| Compound | Space group | System | Theory | Remark | Result | experiment |
|---|---|---|---|---|---|---|
| InGaO3 | R-3 | - | DFT-PBEsol | - | conduction-band effective mass 0.18 m_e | - |
| La2WO6 | Ccce | - | PET-OMAD-S (machine-learned potential) | without LO-TO splitting | top zone-centre optical mode 896 1/cm | - |
| KCuBrI | R3m | pressurized to 1.5 GPa | DFT-PBEsol | - | theoretical minimum direct energy gap 1.803 eV | - |
| ordered Zn0.5Hg0.5Br2 | - | atomically thin sheet, ε_biax = +3.6% in plane | DFT-PBE | - | ionization potential (IP) 7.12 eV | - |
| MnPSe3 | C2/m | - | r2SCAN0 | - | theoretical minimum direct energy gap 3.035 eV; largest single-site spin moment (m_max) 4.508 μB | MnPSe3 (R-3): optical gap = 2.5 eV, ordered moment = 4.74 μB (for Mn, 4.2 K, neutron powder diffraction) |
| ordered W0.25Mo0.75S2 | P-6m2 | under uniaxial strain of +0.75% in the [11-20] direction | PBE+D3(BJ) | doubtful | conduction-band effective mass 0.60 m_e | - |
| Gd4ScRu24 | I-43m | - | PBE+U | - | net magnetization 0.97 μB/atom | - |
| Ba2SrTi3O9 | Cmmm | +2% biaxial strain in the (001) plane, other dimensions held | SevenNet-l3i5 (machine-learned potential) | - | ΔE vs. the undeformed cell 11.63 meV per atom; mean in-plane stress σ∥ (positive = tensile) 6.916 GPa | - |
| GaAlNAs | Cm | Cm order with 50% unlike pairs | DFT-PBEsol | - | theoretical density 4.826 g/cm^3; mean nearest-neighbour (NN) spacing 2.066 Å; cell parameter a 11.59 Å; lattice parameter b 7.116 Å; cell length c 8.451 Å; ∠(a, c) of the conventional cell 132.8 degrees | - |
| ordered Hf0.125Ti0.875Si | Pm | biaxially strained by -3% in the (001) plane | DFT-PBEsol | - | density of states within about 0.4 eV of the Fermi energy 0.401 states/eV per atom; ΔE vs. the undeformed cell 26.65 meV per atom; mean in-plane stress σ∥ (positive = tensile) -9.259 GPa | - |
| Mo5B6 | Cmmm | +1.5% biaxial strain in the (001) plane | DFT-r2SCAN | - | theoretical band gap Eg 0.00 eV | - |
| CoPtPdMn | Pmmm | - | DFT (LDA) | - | net magnetization 0.00 μB/atom | - |
| HgPbSTe | R3m | - | DFT (LDA) | - | V/N 32.5 Å³/atom | - |
| SrPd5 | P6/mmm | in the SrCu5 lattice | vdW-DF-cx | doubtful | density of states at the Fermi energy 0.739 states/eV per atom | - |
| ordered Sn0.5Si0.5O2 | C2 | under uniaxial strain of +0.75% in the [010] direction | DFT-PBEsol | - | cell parameter a 5.242 Å; lattice parameter b 9.381 Å; cell length c 8.876 Å; theoretical density 3.208 g/cm^3; mean nearest-neighbour (NN) spacing 1.700 Å; minimum first-shell distance around Sn 1.917 Å | - |
| LaIrGe3 | I4mm | - | DFT-PBEsol | - | theoretical density 9.319 g/cm^3; mean nearest-neighbour (NN) spacing 2.579 Å; cell parameter a 4.412 Å; cell length c 10.05 Å; mean distance d_avg of the 5 nearest atoms from the Ir site 2.435 Å | a = 4.434 Å (single crystal, 300 K, single-crystal X-ray diffraction) |